According to DFT-r2SCAN, the (110) surface plane of terbium gallium oxide Tb3GaO6 (Cmc21) (remark: 4f levels left out) has an ionization potential of 5.54 eV.
According to r2SCAN+rVV10, the (100) surface of CaSc2S4 (Pnma) has an ionization potential of 5.43 eV.
Experimentally, the (110) surface of ZnTe (F-43m) has an ionisation energy of 5.76 eV ((110) face). According to r2SCAN+rVV10, the (110) surface plane of zinc telluride ZnTe (F-43m) has an ionization potential of 5.39 eV.
At the r2SCAN+rVV10 level, the (100) surface plane of In2TeS4 (I4/m) shows an ionization potential of 6.32 eV.
According to r2SCAN+rVV10, the (100) surface plane of Cd3Te2S (Cmc21) has an ionization potential of 5.85 eV.
According to DFT-r2SCAN, the (20-1) surface plane of lead aluminum oxide PbAl4O8 (C2/m) has an ionization potential of 8.09 eV.
At the r2SCAN+rVV10 level, the (011) surface plane of NbIBr3 (Immm) shows an ionization potential of 6.41 eV.
According to DFT-r2SCAN, the (100) surface plane of HgGeN2 (Pna21) has an ionization potential of 5.75 eV.
According to DFT-r2SCAN, the (010) surface of CuZnGaTe3 (Cm) has an ionization potential of 4.95 eV.
At the r2SCAN+rVV10 level, the (0001) surface plane of thallium lanthanum telluride TlLaTe2 (R-3m) shows an ionization potential of 4.33 eV.
At the DFT-r2SCAN level, the (20-1) surface plane of alpha-Ga4GeO8 shows an ionization potential of 8.18 eV.
At the DFT-r2SCAN level, the (110) surface plane of chalcopyrite BeGeP2 shows an ionization potential of 5.64 eV.
According to r2SCAN+rVV10, the (110) surface plane of cubic Ag2MoO4 has an ionization potential of 6.24 eV.
According to DFT-r2SCAN, the (110) surface of cubic SrZrO3 (Pm-3m) has an ionization potential of 6.02 eV.
According to DFT-r2SCAN, the (0001) surface plane of TeS2 (R-3m) has an ionization potential of 6.21 eV.
At the r2SCAN+U level, the (31-1) surface plane of ordered Sr0.25Ca0.75O (C2/m) shows an ionization potential of 4.05 eV.
At the r2SCAN+rVV10 level, the (0001) surface plane of tantalum molybdenum oxide Ta2Mo2O11 (R-3m) shows an ionization potential of 9.01 eV.
According to DFT-r2SCAN, the (130) surface of ThAl4C4 (I4/m) has an ionization potential of 4.24 eV.
According to DFT-r2SCAN, the (110) surface of Cu3TaSe2S2 (Cmm2) has an ionization potential of 4.73 eV.
According to DFT-r2SCAN, the (0001) surface plane of calcium zinc antimonide CaZn2Sb2 (P-3m1) has an ionization potential of 4.53 eV.
According to r2SCAN+rVV10, the (102) surface plane of ordered In0.75Ga0.25Sb (I-42m) has an ionization potential of 4.73 eV.
According to r2SCAN+rVV10, the (010) surface plane of cesium gold phosphide CsAuP (Cmce) has an ionization potential of 2.35 eV.
According to DFT-r2SCAN, the (10-1) surface plane of scandium molybdenum nitride Sc3MoN4 (P2/c) has an ionization potential of 2.81 eV.
At the DFT-r2SCAN level, the (100) surface plane of BaPo (Fm-3m) shows an ionization potential of 4.38 eV.